Calculated properties

r2SCAN+rVV10 run on ordered W0.8Mo0.2N (P-6m2) finished: electronic DOS in a window of about ±0.2 eV centered on the Fermi energy = 0.541 states/eV per atom
PBE+D3(BJ) run on Sb3B5N8 (P3m1) finished: average volume per atom = 11.6 Å3/atom
vdW-DF-cx run on α-GaN, +0.5% uniaxial strain along [11-20] (remark: without LO-TO splitting) finished: highest-frequency Γ mode without LO–TO splitting = 659 cm-1; vs measured: unstrained GaN (P63mc): highest zone-centre phonon 692 cm⁻¹ (300 K, inelastic x-ray scattering)
PET-OMat-S+D3(BJ) (machine-learned potential) run on ScHS2 (Cmc2_1) finished: average volume per atom = 19.0 Å3/atom